Computed values

Calculations on CuGa2PS2 [#119] ([001] axis strained uniaxially by +4.5%) with HSE06 hybrid DFT yield a volume of 19.8 Å³/atom. Calculations on In3GaAs2Sb2 [#25] ([010] axis strained uniaxially by +0.5%) with DFT-LDA yield a volume of 29.2 Å³/atom. With mBEEF, we obtain for CuZrP2 [#129] (at 3 GPa) a volume of 14.6 Å³/atom. Calculations on LaHfNO2 [#51] with DFT (PBEsol) yield a volume of 13.8 Å³/atom. Calculations on MgCd2HgS4 [#121] ([100] axis strained uniaxially by +0.8%) with MACE-MPA-0 (machine-learned potential) yield a volume of 25.7 Å³/atom. Calculations on Ga2B2As3Sb [#156] with DFT (PBEsol) yield a volume of 19.0 Å³/atom. With DFT (PBEsol), we obtain for Ti3VAl2N2 [P-3m1] (P-3m1 order with 0% unlike pairs) a volume of 12.6 Å³/atom. Calculations on cubic perovskite lead metastannate [#221] with r2SCAN meta-GGA yield a volume of 13.6 Å³/atom. When PbSnO3 (Fd-3m) is measured, the volume is 15.39 Å³/atom (diffraction). With HSE06 hybrid DFT, we obtain for MgGaAlSe2TeS [#1] (P1 configuration, 100% heteroatomic pairs) a volume of 26.5 Å³/atom. With PET-OMAD-S (machine-learned potential), we obtain for KBaMo6Se6 [P-6] a volume of 22.0 Å³/atom. Calculations on BaScCuSe3 [Cmcm] (+1.5% uniaxial strain along [100]) with r2SCAN meta-GGA yield a volume of 24.4 Å³/atom. Calculations on stibnite Sb2S3 [Pnma] (+0.75% uniaxial strain along [001]) with rev-vdW-DF2 yield a volume of 24.3 Å³/atom. Experiment gives unstrained Sb2S3 (Pnma) a volume of 24.30 Å³/atom (diffraction). With DFT (PBEsol), we obtain for NbAg5Zn4 [P4/mmm] a volume of 15.5 Å³/atom. Calculations on Sc2Cu2Al2InSn [Cmmm] (+2.25% biaxial strain in the (100) plane) with DFT (PBEsol) yield a volume of 17.9 Å³/atom. With r2SCAN meta-GGA, we obtain for CaAuGe2 [#63] a volume of 21.4 Å³/atom. With r2SCAN meta-GGA, we obtain for Ga2Al2B3N7 [R3m] a volume of 8.8 Å³/atom. With DFT (PBEsol), we obtain for bismuth tantalate [#63] a volume of 17.6 Å³/atom. Experiment gives BiTaO4 (Pnna) a volume of 13.72 Å³/atom (diffraction). Calculations on Bi2SbAsS6Se2 [P1] with DFT (PBEsol) yield a volume of 28.6 Å³/atom. With BLYP+D3(BJ), we obtain for BaP2O4H4 [#68] ([001] axis strained uniaxially by -0.5%) (remark: doubtful: it relaxed to a cell whose proportions differ from the given one's by over 8%) a volume of 12.3 Å³/atom. Measurements on unstrained BaP2O4H4 (Ccce) find a volume of 13.64 Å³/atom (296 K, diffraction). Calculations on Ba2PbS3 [#164] (P-3m1 configuration, 33% heteroatomic pairs) with HSE06 hybrid DFT yield a volume of 30.7 Å³/atom. With DFT (PBEsol), we obtain for In5GaP3Sb3 [#156] ([0001] axis strained uniaxially by +1.2%) a volume of 29.0 Å³/atom. Calculations on MnCu14Al [#123] with SevenNet-l3i5 (machine-learned potential) yield a volume of 12.2 Å³/atom. With MACE-MPA-0 (machine-learned potential), we obtain for NiAgRh3 [#8] a volume of 14.3 Å³/atom. Calculations on Fe3Co4Pd [#6] ((001) biaxial strain, ε = +0.75%) with PET-OMat-S (machine-learned potential) yield a volume of 12.0 Å³/atom.